Computed values

## Sc₃Pd₂Al₉ [Immm, No. 71]
r2SCAN results
volume: 17 Å³/atom

## Sr₂Pd₅Si₄ [Cmce, No. 64]
r2SCAN results
volume: 19 Å³/atom

## Tl₃AcPu₂Se₆ [C2/m, No. 12]
r2SCAN+rVV10 results
volume: 31 Å³/atom

## VNiPt₁₄ [P4/mmm, No. 123]
r2SCAN results
volume: 15 Å³/atom

## Hg₆TiAs₄Cl₇ [Pa3̄, No. 205]
r2SCAN+rVV10 results
volume: 25 Å³/atom

## Nb₂Cr₃Si₃ [Amm2, No. 38]
r2SCAN results
volume: 14 Å³/atom

## PbCeAg₂Br₈ [P1̄, No. 2]
r2SCAN+rVV10 results
volume: 32 Å³/atom

## CaPt4Ga6 [P-6m2]
r2SCAN results
volume: 17 Å³/atom

## Rh₂Ga [I4/mmm, No. 139]
r2SCAN results
volume: 14 Å³/atom

## YbNi₂Si₂ [I4/mmm, No. 139]
r2SCAN results
volume: 15 Å³/atom

## Y3ScIn2 [Cmmm]
r2SCAN results
volume: 27 Å³/atom

## RbPbInTe3 [Cmcm]
r2SCAN+rVV10 results
volume: 38 Å³/atom

## Zr₃Nb₂Ge₃ [P6₃/mcm, No. 193]
r2SCAN results
volume: 19 Å³/atom

## Co₃Ge₂ [Cmcm, No. 63]
r2SCAN results
volume: 12 Å³/atom

## CaSi [P2₁2₁2₁, No. 19]
r2SCAN results
volume: 24 Å³/atom
experiment: CaSi (Cmcm): volume = 24.22 Å³/atom (diffraction)

## K₂LiPu₃O₁₂ [R3̄m, No. 166]
r2SCAN results
volume: 16 Å³/atom

## Nb₄Rh [R3̄m, No. 166]
r2SCAN results
volume: 17 Å³/atom

## RuIr₂ [I4/mmm, No. 139]
r2SCAN results
volume: 14 Å³/atom

## Y₃Ru₂Hg [P4/mmm, No. 123]
r2SCAN results
volume: 22 Å³/atom

## CaPtP₂ [P2/m, No. 10]
r2SCAN results
volume: 20 Å³/atom

## La₃AgSn [C2/m, No. 12]
r2SCAN results
volume: 31 Å³/atom

## Sr3YIr8 [R3m]
r2SCAN results
volume: 19 Å³/atom

## FeAl₄ [C2/c, No. 15]
r2SCAN results
volume: 17 Å³/atom

## La₁₄ZnIn [P4/mmm, No. 123]
r2SCAN results
volume: 35 Å³/atom